Simulation summary

PET-OMAD-S (machine-learned potential) run on β-gallium oxide (#12) (remark: without LO-TO splitting) finished: highest optical phonon frequency at Γ = 726 cm^-1 [expt.: highest zone-centre phonon 766.7 cm⁻¹ (monoclinic beta, single crystal, 300 K, Raman scattering)]
WC run on Mg₂YSi₂ (#123), biaxially strained by +1.6% in the (001) plane, cell otherwise fixed finished: calculated VBM–CBM gap = 0.00 eV
PBEsol+DMFT run on NbCu₅ (#65) finished: largest paramagnetic-state d-shell local moment at long times = 0.137 μ_B, maximum equal-time d-shell moment = 1.783 μ_B, quasiparticle mass enhancement = 1.077
vdW-DF-cx run on Al₄Se₃SCl₄ (#1) (remark: doubtful: it includes the strain energy of another functional's geometry) finished: formation energy per atom = -1.25 eV per atom
LDA run on MoIn₂SbO₈ (#65) (remark: not the ground state) finished: maximum spin magnetic moment on a single atom = 0.669 μ_B
PBEsol run on Cu₂AuIn (#123) finished: elastic-constant Debye temperature T_D = 235.3 K
HSE06 run on Pb₄CGe₃ (#38) finished: V/N = 30.8 A^3/atom
MS1 run on Na2PbBr4 (Cmmm) finished: V/N = 32.4 A^3/atom
PET-OMat-S (machine-learned potential) run on MgHgZn2Se4 (P-4m2) finished: lowest q = 0 optical phonon frequency ν_opt (minus sign if imaginary) = 29.50 cm^-1
PET-OMAD-S (machine-learned potential) run on CsKAgSb (#40) finished: V/N = 36.9 A^3/atom
HSE06 run on K₂SrIn (#123) finished: incompressibility = 8 GPa
HSE06 run on TiIrAl₅ (#123) finished: incompressibility = 129 GPa
PET-OMat-S (machine-learned potential) run on SrCaSb₄ (#2), +0.5% equibiaxial strain in (001) finished: strain energy = 0.334 meV atom⁻¹, average of the two in-plane principal stresses (tension taken as positive) = 0.344 GPa
PBEsol run on beta-tungsten, -0.75% equibiaxial strain in (001) (remark: without LO-TO splitting) finished: highest optical phonon frequency at Γ = 264 cm^-1
PBEsol run on Rb₃Bi₃Te₂SSe₃ (#8) (remark: doubtful) finished: ⟨ε_∞⟩ = 9.816, direction-averaged n(0) = 3.133
r2SCAN run on Rb₂BaPtO₄ (#119) finished: lowest q = 0 optical phonon frequency ν_opt (minus sign if imaginary) = 56.54 cm^-1
PBEsol run on Ga₂Al₄AsSb₅ (#156) finished: elastic-constant Debye temperature T_D = 282.8 K
rev-vdW-DF2 run on In₃AlAsP₃ (#25) (remark: without LO-TO splitting) finished: highest optical phonon frequency at Γ = 393 cm^-1
PBEsol run on SnGe₅Si₂ (#160) finished: lowest q = 0 optical phonon frequency ν_opt (minus sign if imaginary) = 47.08 cm^-1
HSE06 run on TaW₂ (#227), at the lattice parameters of TaV₂ finished: density of states within about 0.2 eV of the Fermi energy = 0.581 states/eV per atom
r2SCAN run on double perovskite Ba₂ScNbO₆ (#225) finished: formation energy per atom = -3.47 eV per atom
HSE06 run on Sn₂S₃Se (#6) finished: calculated VBM–CBM gap = 1.77 eV
evGW0@r²SCAN run on Cd₂Si₂P₃Sb (#5) finished: calculated minimum direct energy gap = 1.446 eV
BEEF-vdW run on cubic BAs (F-43m), +1.8% shear strain between [110] and [001] finished: strain energy = 2.038 meV atom⁻¹, stress in shear = 2.582 GPa